Calculations on MgZnO<sub>2</sub> (magnesium zinc oxide) (space group R-3m) (biaxially strained by -0.8% in the (0001) plane) with DFT-LDA yield a calculated smallest direct gap of 2.905 eV. Measurements on MgZnO2 (alloy, P63mc) find a band gap of 4.5 eV (film). Calculations on rutile-type zirconium dioxide (biaxially strained by +3.6% in the (001) plane) with GLLB-SC yield a calculated smallest direct gap of 6.416 eV. Experiment gives unstrained ZrO2 (monoclinic, P21/c) a smallest direct gap of 5.3 eV (electron energy loss spectroscopy). With GGA-PBEsol, we obtain for LaScHf2O7 (space group C2) a calculated smallest direct gap of 4.305 eV. Calculations on Hf<sub>2</sub>ZrTiS<sub>8</sub> (hafnium zirconium titanium sulfide) (space group I-42m) with rSCAN yield a calculated smallest direct gap of 0.999 eV.